DFT results

According to PBE, Ta₃CN₂ [Ama2] has a density of states within about 0.4 eV of the Fermi level of 0.225 states/eV per atom. According to PBE+D3(BJ), S substituting for I (site 1 of 2) in beta-BiI [C2/m] (1 in 12) (remark: doubtful) has a substitution energy of 0.9 eV. At the r2SCAN level, ordered Li₄Au₂GaAs₀.₅P₀.₅ [Pm] shows a density of states within about 0.4 eV of the Fermi level of 0.213 states/eV per atom. At the vdW-DF-cx level, HfSnWGeO₈ [Imm2] shows a volume of 12 Å³ per atom. According to PBE, the (11-20) surface of GaAlNAs [R3m] (3.5 Å film) has a mean distance to the nearest neighbour of 1.983 Å, a distance between the film's outermost nuclei of 2.886 Å and a shortest distance between two atoms of 1.808 Å. According to r2SCAN, a neutral Cu monovacancy in NaCuSe (sodium copper selenide) [P4/nmm] (relative to the pure elements, supercell of 24 atoms) has a formation energy of -0.1 eV. According to SevenNet-l3i5 (machine-learned potential), a (110)-oriented intermetallic MnNiAl₂ surface [P4/mmm] (7.9 Å thick film) has a surface energy of 1.7 J/m². According to PBEsol, intermetallic MgLa₂Ni₂ [P4/mbm] has a lattice constant a of 7.489 Å and a lattice constant c of 3.862 Å. In the lab, it shows a = 7.645 Å (X-ray diffraction). At the PBEsol level, ordered Si₀.₅Ge₀.₅CO₄ [P1] shows a theoretical band gap of 4.7 eV. According to LDA, Si substituting for B in GaBNSb [R3m] (1 in 7) (remark: doubtful: it includes the strain energy of another functional's geometry) has a substitution energy of 1.2 eV. At the PBE level, the (100) surface of MgAl2 [Cmcm] (6.2 Å film) shows a theoretical band gap of 0.0 eV. According to MACE-MPA-0 (machine-learned potential), a neutral Si monovacancy (site 1 of 2) in ordered Sn₀.₂₅Si₀.₇₅O₂ [Immm] (relative to the pure elements, supercell of 36 atoms) has a formation energy of 13.0 eV. At the LDA level, the neutral Sc self-interstitial in ScInGa₂O₆ (scandium indium gallium oxide) [R3] (relative to the pure elements, supercell of 40 atoms) (remark: doubtful: it includes the strain energy of another functional's geometry) shows a formation energy of 0.6 eV. According to PBE, a neutral Nb-on-Li antisite defect (site 1 of 2) in ordered LiTa₀.₅Nb₀.₅O₃ [R3] (40 atoms per supercell) has a mean outward shift of the defect site's first shell of neighbours of -0.070 Å and a largest shift of a host atom of 0.278 Å. According to HSE06@PBE, a (010)-oriented ordered Sn₀.₅Ge₀.₅O₂ surface [Cmmm] (9.8 Å thick film) has an ionization potential of 8.5 eV. At the rev-vdW-DF2 level, a freestanding sheet of zirconium oxysulfide [P3m1] (3 ML) shows a mean distance to the nearest neighbour of 2.279 Å, a height between the outermost atoms of 12.82 Å and a mean spacing of the layers of 5.193 Å. According to RPBE+D3, InGaO₃ (indium gallium oxide) [R32] has a volume of 12 Å³ per atom. Experiment gives InGaO3 (P63/mmc) a volume of 11.42 Å³/atom (diffraction). According to r2SCAN, a neutral Ga monovacancy (7-fold site) in intermetallic Pt₃Ga₇ [Im3̄m] (40 atoms per supercell) has a density of states within about 0.4 eV of the Fermi level of 0.264 states/eV per atom. According to PBE+D3, a (110)-oriented thortveitite-type cadmium pyroarsenate surface (5.6 Å thick film) has an ionization potential of 7.5 eV. According to RPBE+D3, a (100)-oriented surface of La₂BiO₂ (lanthanum bismuth oxide) [I4/mmm] (4.1 Å thick film) has a density of states within about 0.2 eV of the Fermi level of 0.435 states/eV per atom. At the PET-OMat-S+D3(BJ) (machine-learned potential) level, SiGe5N8 [Pm] shows an energy of mixing from Si3N4 and Ge3N4 in the P63/m structure of 10.41 meV/atom. At the RPBE level, the (11-20) surface of WC-type NbN [P-6m2] (5.9 Å film) shows a work function of 3.9 eV. When NbN (phase not stated) is measured, the work function is 3.92 eV. According to r2SCAN, a neutral In monovacancy in In₂GaTe₃ (indium gallium telluride) [P3̄m1] (24 atoms per supercell) has a mean outward shift of the defect site's first shell of neighbours of 0.065 Å and a largest shift of a host atom of 0.169 Å. At the optB88-vdW level, a (100)-oriented intermetallic TaNi₃ surface [Pmmn] (4.2 Å thick film) (remark: doubtful: it includes the strain energy of another functional's geometry) shows a surface energy of 2.4 J/m².